Computed values

When NbWFe<sub>4</sub> [No. 186] is calculated with PBEsol, the enthalpy of formation is -0.12 eV per atom.
We ran r2SCAN on Cd<sub>8</sub>O<sub>7</sub>Te [No. 225] and found that its net spin moment is 0.00 μB/atom.
We ran r2SCAN on CaHf5Pd [C2/m] and found that its calculated density is 10.72 g/cm3, its E<sub>hull</sub> (compound itself excluded from the hull) is 56 meV atom⁻¹, its cohesive energy (E<sub>coh</sub>) is 5.60 eV per atom and its density of states at the Fermi level is 0.71 per eV per atom.
We ran r2SCAN+U on In<sub>2</sub>CrO<sub>3</sub> [No. 1] (remark: the magnetic order is undecided) and found that its net spin moment is 0.10 μB/atom.
When Cs<sub>2</sub>PtI<sub>4</sub>Cl<sub>2</sub> [No. 136] is calculated with HSE06, the calculated direct gap E<sub>g</sub>^dir is 1.56 eV.
We ran r2SCAN on ZrTi<sub>2</sub>Cr<sub>3</sub>Ge<sub>3</sub> [No. 38] and found that its enthalpy of formation is -0.47 eV per atom.
When NbSeF<sub>2</sub> [No. 71] is calculated with r2SCAN+rVV10, the net spin moment is 0.00 μB/atom.
When BaMn2BiAs [I4mm] is calculated with r2SCAN, the incompressibility is 43 GPa.
We ran r2SCAN+rVV10 on Zr<sub>3</sub>P<sub>6</sub>O<sub>17</sub>F<sub>8</sub> [No. 11] and found that its calculated density is 3.20 g/cm3, its E<sub>hull</sub> (compound itself excluded from the hull) is 5 meV atom⁻¹ and its cohesive energy (E<sub>coh</sub>) is 5.78 eV per atom.
When gamma-Sn<sub>3</sub>N<sub>4</sub> is calculated with r2SCANh, the calculated direct gap E<sub>g</sub>^dir is 1.69 eV and the calculated density is 7.51 g/cm3. When it is measured, the band gap is 1.6 eV (powder, soft X-ray absorption and emission spectroscopy) and the density is 7.42 g/cm³ (γ, spinel).
We ran r2SCAN on the (10-14) surface of Li3GeS2 [P-3m1] and found that its surface energy γ is 0.53 J/m2.
We ran r2SCAN+rVV10 on GeIr2O7 [P21/c] and found that its enthalpy of formation is -1.11 eV per atom.
When LiCuP<sub>2</sub>N<sub>4</sub> [No. 82] is calculated with derived from r2SCAN and from AFQMC on cohesion (with the RPA's size correction), the E<sub>coh</sub>/V (AFQMC) is 0.486 eV/Å³.
We ran r2SCAN on Sr2Cu2IrO5 [Cmce] and found that its maximum local moment m<sub>max</sub> is 0.64 Bohr magnetons, its μ<sub>0M</sub> is 0.04 T, its absolute spin polarisation at the Fermi level is 41 % and its lowest energy among non-FM spin configurations, referenced to FM is -25 meV per magnetic atom.
We ran r2SCAN on AlGe5 [C2/m] and found that its enthalpy of formation is 0.03 eV per atom.
When ZnSnSiO5 [Pnna] is calculated with r2SCAN+rVV10, the volume is 13.5 Å³/atom.